{"compound": "Ga₅Co₆Ge", "space_group": "Cmmm", "method": "DFT-PBEsol", "remark": "without LO-TO splitting", "highest Γ-point phonon frequency [cm^-1]": 272}
{"compound": "ordered W₀.₅Mo₀.₅Si", "space_group": "P4mm", "system": "(110) surface plane, t_film = 6.7 Å", "method": "PET-OMat-S (machine-learned potential)", "specific surface energy [J/m²]": 2.19}
{"compound": "SbSBr", "space_group": "C2/m", "method": "revPBE0", "calculated largest energy gap near the Fermi level [eV]": 2.865, "calculated E_LUMO − E_HOMO [eV]": 2.865, "observed": "SbSBr (Pnma): band gap = 2.2 eV (single crystal, photoconductivity spectrum)"}
{"compound": "Sn₃AuNi", "space_group": "P2₁/c", "system": "(001) surface plane, t_film = 8.4 Å", "method": "DFT-PBEsol", "specific surface energy [J/m²]": 0.62}
{"compound": "Zr2Ir6B", "space_group": "Fm-3m", "system": "(111) surface, 13.9 Å film", "method": "DFT-HSE06", "remark": "doubtful: it includes the strain energy of another functional's geometry", "specific surface energy [J/m²]": 2.69}
{"compound": "Ga₂AgAsSe₂", "space_group": "I4̄m2", "method": "HSE12", "calculated lowest direct band-gap energy E_dir [eV]": 1.183}
{"compound": "PtZr₂Ge₂", "space_group": "P4/mbm", "system": "neutral V_Pt defect, 30-atom supercell", "method": "HISS", "remark": "doubtful: the average over energy may be far from the value at the Fermi level itself, and can even change the other way", "DOS within ~0.4 eV of E_F [states/eV per atom]": 0.354}
{"compound": "RuLiF₆", "space_group": "P312", "system": "neutral Liᵢ defect, 24-atom supercell, referenced to the pure elements", "method": "DFT-PBEsol", "formation energy [eV]": -4.18}
{"compound": "Zn₄Cu₄Hf", "space_group": "I4/mmm", "system": "(100) surface plane, t_film = 8.4 Å", "method": "DFT-HSE06", "calculated band gap E_g [eV]": 0.00}
{"compound": "Sn₂PtLa", "space_group": "P2₁/m", "system": "Al_Sn defect (site 1 of 3), 1 of 16 replaced", "method": "N12", "DOS within ~0.4 eV of E_F [states/eV per atom]": 0.453}
{"compound": "ZrS2", "system": "(001) film, about 13 Å thick", "method": "DFT (LDA)", "electron affinity χ [eV]": 5.70}
{"compound": "BiLuO₄", "space_group": "P2/c", "system": "(001) surface plane, t_film = 10.8 Å", "method": "rev-vdW-DF2", "electron affinity χ [eV]": 6.49}
{"compound": "ordered IrRhZnAl₀.₇₅In₀.₂₅", "space_group": "P4̄2m", "method": "MACE-MPA-0 (machine-learned potential)", "shear sound speed (polycrystalline) [km s⁻¹]": 2.712, "elastic Debye temperature θ_D [K]": 372.5}
{"compound": "ordered TaW₀.₅Mo₀.₅S₄", "space_group": "P3m1", "system": "Sb_Ta defect (site 1 of 2), 1 of 6 replaced", "method": "v2-sregTM", "DOS within ~0.4 eV of E_F [states/eV per atom]": 0.297}
{"compound": "half-Heusler RuHfSb", "system": "(110) surface plane, t_film = 13.2 Å", "method": "DFT-PBEsol", "DOS within ~0.2 eV of E_F [states/eV per atom]": 0.977}
{"compound": "TaMg₂N₃", "space_group": "Cmc2₁", "system": "(100) surface plane, t_film = 10.1 Å", "method": "DFT-HSE06", "specific surface energy [J/m²]": 1.25}
{"compound": "Hf6TiN7", "space_group": "R-3m", "system": "O substituting for N (site 2 of 4), 4.76% O", "method": "DFT-r2SCAN", "DOS within ~0.4 eV of E_F [states/eV per atom]": 0.319}
{"compound": "Sc₅SiTe₄", "space_group": "I4/m", "system": "(100) surface plane, t_film = 13.6 Å", "method": "DFT-PBEsol", "specific surface energy [J/m²]": 0.91}
{"compound": "Mn₂TiSb", "space_group": "Fm3̄m", "system": "neutral V_Mn defect, 32-atom supercell", "method": "DFT-PBEsol", "DOS within ~0.4 eV of E_F [states/eV per atom]": 0.837, "spin polarization near the Fermi level [%]": -53.44, "net spin magnetisation per cell [μB]": 8.439, "maximum spin magnetic moment on a single atom [μB]": 1.511}
{"compound": "ordered Mg₀.₅Zn₀.₅S₀.₅Se₀.₅", "space_group": "Pm", "system": "Ga_Zn defect (next to 1 S and 3 Se), 12.5% Ga substitution", "method": "DFT-HSE06", "calculated largest energy gap near the Fermi level [eV]": 2.077, "calculated E_LUMO − E_HOMO [eV]": 0.222, "net spin magnetisation per cell [μB]": 0.999, "maximum spin magnetic moment on a single atom [μB]": 0.286}
{"compound": "PtLi₂O₃", "space_group": "C2/m", "system": "(010) surface plane, t_film = 9.0 Å", "method": "DFT-HSE06", "calculated band gap E_g [eV]": 0.74, "observed": "bulk PtLi2O3 (C2/m): band gap = 2.3 eV (UV-visible reflectance)"}
{"compound": "ordered Ga₀.₂Al₀.₈As₀.₄Sb₀.₆", "space_group": "Cm", "method": "mTASK", "median optical transition energy [eV]": 5.270}
{"compound": "Pt₂SnV₂Se₁₀", "space_group": "Cm", "system": "2D sheet, 1-layer", "method": "rVV10", "heat of formation [eV atom⁻¹]": -0.32}
{"compound": "Si₄C₃Ge", "space_group": "Pmm2", "system": "N_C defect (site 2 of 2), 8.33% N substitution", "method": "DFT (LDA)", "remark": "doubtful: the cells may differ in a second way, such as a distortion that only some of them made, so their differences needn't come from the stated change", "DOS within ~0.4 eV of E_F [states/eV per atom]": 0.093}
{"compound": "Sr2CaPd3Sb4", "space_group": "P-4m2", "system": "neutral Pd-on-Sb antisite (site 2 of 3), 30-atom cell", "method": "DFT (LDA)", "DOS within ~0.4 eV of E_F [states/eV per atom]": 0.458}
{"compound": "Co₂NiGe₂", "space_group": "Pmma", "system": "Ga_Co defect (10-fold site), 1 of 12 replaced", "method": "DFT-r2SCAN", "remark": "doubtful: it includes the strain energy of another functional's geometry", "substitution energy [eV]": 0.78}
{"compound": "AlGaFe", "space_group": "I4mm", "method": "DFT (LDA)", "remark": "doubtful: it includes the strain energy of another functional's geometry", "heat of formation [eV atom⁻¹]": -0.34}
{"compound": "ordered HfS₀.₈Se₀.₈Te₀.₄", "space_group": "Cm", "system": "Bi_Se defect (site 3 of 4), 1 of 8 replaced", "method": "DFT (LDA)", "remark": "doubtful: it includes the strain energy of another functional's geometry", "substitution energy [eV]": 2.61}
{"compound": "CrRh3", "space_group": "Pm-3m", "system": "As substituting for Rh, 1 in 24", "method": "DFT-PBEsol", "DOS within ~0.4 eV of E_F [states/eV per atom]": 0.954, "spin polarization near the Fermi level [%]": 37.97, "net spin magnetisation per cell [μB]": 10.33, "maximum spin magnetic moment on a single atom [μB]": 1.938}
{"compound": "Ti4SnTe8", "space_group": "F-43m", "system": "(001) surface, 11.2 Å film", "method": "DFT-r2SCAN", "magnetic moment per atom [μ_B/atom]": 0.26}
{"compound": "Al₂Ga₆N₅P₃", "space_group": "Cm", "method": "DFT-HSE06", "DOS within ~0.4 eV of E_F [states/eV per atom]": 0.019}
{"compound": "Al₃Co₂Ti₃", "space_group": "P6̄2m", "method": "EAM (force field)", "remark": "doubtful: it relaxed to a cell whose proportions differ from the given one's by over 8%; without LO-TO splitting", "highest Γ-point phonon frequency [cm^-1]": 280}